Calculations on TiMo3Ru4 in P-6m2 with MACE-MPA-0 (machine-learned potential) yield an atomic volume of 14.7 Å^3/atom.
With DFT (r2SCAN), we obtain for CoCu5 in P4/mmm (+0.75% uniaxial strain along [001]) an atomic volume of 11.4 Å^3/atom.
Calculations on Ni₅Si in Cmmm with DFT (PBEsol) yield an atomic volume of 10.4 Å^3/atom.
With DFT (LDA), we obtain for ZrRuNiIn in F-43m an atomic volume of 15.6 Å^3/atom.
With DFT (PBEsol), we obtain for HfZrGe2O8 in I-4m2 (+3% biaxial strain in the (100) plane) an atomic volume of 12.2 Å^3/atom.
Calculations on Pt2Ag3 in R-3m with hybrid DFT (HSE06) yield an atomic volume of 16.3 Å^3/atom.
With MACE-MPA-0 (machine-learned potential), we obtain for HfCuSn in P63mc (-2% uniaxial strain along [1-100]) an atomic volume of 18.5 Å^3/atom.
Calculations on MnRhF₆ in R-3 with DFT (PBEsol) (remark: not the ground state) yield an atomic volume of 12.2 Å^3/atom.
Calculations on Pb₃SnSe₄ in P4/mmm with r2SCAN+SOC yield an atomic volume of 28.8 Å^3/atom.
Calculations on AgTlI2 in I4/mcm (at 3 GPa) with DFT (PBEsol) yield an atomic volume of 28.9 Å^3/atom. When AgTlI2 (I4/mcm) at ambient pressure is measured, the volume is 33.30 Å³/atom (diffraction).
With MACE-MPA-0 (machine-learned potential), we obtain for Ba₂Fe₂Rh₂SbAs₃ in C2 an atomic volume of 22.0 Å^3/atom.
With CHGNet 0.3.0 (machine-learned potential), we obtain for Mo4W5 in P-3m1 an atomic volume of 16.1 Å^3/atom.
With MACE-MPA-0 (machine-learned potential), we obtain for TiVSi in P4/nmm (+2% uniaxial strain along [100]) an atomic volume of 14.3 Å^3/atom.
With DFT (PBEsol), we obtain for wurtzite-derived Mg₂PN₃ (uniaxial strain ε = +1% along [001]) an atomic volume of 10.9 Å^3/atom. Experimentally, unstrained Mg2PN3 (Cmc21) has a volume of 10.87 Å³/atom (diffraction).
Calculations on SeF₄ in P2₁ (P = 1 GPa) with rVV10 (remark: doubtful) yield an atomic volume of 14.7 Å^3/atom.
With HSE06+D3(BJ), we obtain for Bi₂Se₂Te in R3m an atomic volume of 28.8 Å^3/atom. In experiments on Bi2Se2Te (R-3m), the volume is 29.43 Å³/atom (diffraction).
Calculations on Zr₂Sn in P6₃/mmc with hybrid DFT (HSE06) yield an atomic volume of 21.8 Å^3/atom.
With DFT (r2SCAN), we obtain for Ti₃NbRu₄ in Pmmm an atomic volume of 14.8 Å^3/atom.
With GFN1-xTB (tight binding), we obtain for Sn₉C in R3m an atomic volume of 29.4 Å^3/atom.
With DFT (PBEsol), we obtain for BN in F-43m (uniaxial strain ε = +2.4% along [001]) an atomic volume of 5.9 Å^3/atom. Measurements on unstrained BN (F-43m) find a volume of 5.91 Å³/atom (diffraction).
Calculations on La₂NiCu in Amm2 with hybrid DFT (HSE06) yield an atomic volume of 24.6 Å^3/atom.
With rev-vdW-DF2, we obtain for TiTaSb in I4/mmm an atomic volume of 19.4 Å^3/atom.
With TM, we obtain for In₂GaAs₂Sb in P3m1 (uniaxial strain ε = +1.6% along [0001]) an atomic volume of 28.4 Å^3/atom.
With DFT (PBEsol), we obtain for WIr in I4₁/amd an atomic volume of 14.8 Å^3/atom. When WIr (Pmma) is measured, the volume is 14.78 Å³/atom (diffraction).